| Crystal | Symmetry | measured | Functional | Static dielectric constant ε0 |
|---|---|---|---|---|
| wurtzite CdS | - | static permittivity 8.9 (hexagonal, single crystal) | r2SCAN meta-GGA | 8.9 |
| ferroelectric LiNbO3 | - | static permittivity 28 (single crystal, 298 K, component along modulating field) | PBE+D3 | 36.7 |
| trigonal Se | - | static permittivity 8.5 (trigonal) | HSEsol | 9.5 |
| beta-CdP2 | P4_32_12 | - | r2SCAN meta-GGA | 10.6 |
| calcite CaCO3 | R-3c | static permittivity 8 (calcite, typical rounded value, at MHz to GHz) | DFT-LDA | 9.0 |
| paraelectric SbSI | Pnma | SbSI (phase not stated): static permittivity 2000 (273 K, at 100 kHz) | PBE+D3 | 55.5 |
| Bi3FeMo2O12 | C2/c | - | r2SCAN+rVV10, with HSE06's ε∞ | 24.8 |
| MnWO4 | P2/c | static permittivity 14.8 (wolframite, ceramic, at microwave frequency) | BLYP | 21.2 |
| Sr(NO3)2 | Pa-3 | static permittivity 5.33 (cubic, at 167 kHz) | B3LYP | 6.5 |
| rock-salt KCl | Fm-3m | static permittivity 4.68 (face-centered cubic, at 1 MHz) | HSEsol | 5.0 |
| Ag6Mo10O33 | P-1 | static permittivity 14 (ceramic, microwave frequency, sintered at 500 °C) | r2SCAN meta-GGA | 19.1 |
| hexagonal perovskite Ba5Ta4O15 | - | static permittivity 28 (ceramic, at 5.55 GHz) | PBE0 | 42.1 |
| spinel CdCr2O4 | - | - | RPBE | 12.4 |
| inverse spinel CuFe2O4 | Imma | CuFe2O4 (phase not stated): static permittivity 11.1 (at 172.5 MHz, tan delta 0.212) | HSEsol | 15.2 |
| BaGa2Ge2O8 | P2_1/c | static permittivity 7 (P21/a, ceramic, at ~13 GHz, 98% dense) | B3LYP | 7.3 |
| Ba3V4O13 | C2/c | static permittivity 9.6 (polycrystal, microwave dielectric measurement) | PBE0 | 10.2 |
| diopside (CaMgSi2O6) | C2/c | static permittivity 7.16 (diopside) | r2SCAN meta-GGA | 8.0 |
| spinel CdCr2Se4 | Fd-3m | static permittivity 10.27 (spinel, 79 K) | HSE06 hybrid DFT | 11.2 |
| euclase (BeAlSiO4(OH)) | - | static permittivity 6.64 (a mean over directions, by parallel-plate capacitance, on a single crystal) | DFT (PBE) | 7.0 |
| geikielite (MgTiO3) | - | static permittivity 17 (ceramic, at 5 GHz) | RPBE | 21.4 |
| CaV2O6 | C2/m | static permittivity 10.2 (monoclinic, ceramic, microwave frequency, 95.5% dense) | r2SCAN0 | 9.9 |
| Sr(N3)2 | Fddd | static permittivity 8.3 | DFT-LDA | 6.1 |
| antiferroelectric orthorhombic PbHfO3 | - | static permittivity 390 (300 K, at 100 kHz) | r2SCAN0 | 94.3 |
| MgTa2O6 | P42/mnm | static permittivity 30.5 (powder, microwave dielectric measurement) | r2SCAN0 | 28.5 |
| BaTi4O9 | Pmmn | static permittivity 38 (polycrystal, microwave measurement at 6-7 GHz) | r2SCAN meta-GGA | 46.2 |
| alpha-Al2O3 | - | static permittivity 9 (corundum, 298 K, at 60 Hz) | revPBE+D3 | 10.3 |
| rock-salt BaS | - | static permittivity 11.3 | r2SCAN+D4 | 12.9 |
| BiSbTeSe2 | R3m | BiSbTeSe2 (alloy, R-3m): static permittivity 200 (in the basal plane, Drude-Lorentz fit of far-infrared reflectivity) | PBE+D3 | 81.5 |
| Mg2Si | Fm-3m | static permittivity 20 (300 K, quoted from Madelung's handbook) | RPBE | 23.5 |
| cubic Sc2O3 | - | static permittivity 14.5 | revPBE | 19.1 |
| tetragonal spinel LiZnNbO4 | - | static permittivity 14.6 (powder, microwave resonance at 8.7 GHz) | DFT (PBE) | 18.6 |
| B1 CdO | - | static permittivity 21.9 (cubic) | HSE06+D3 | 16.4 |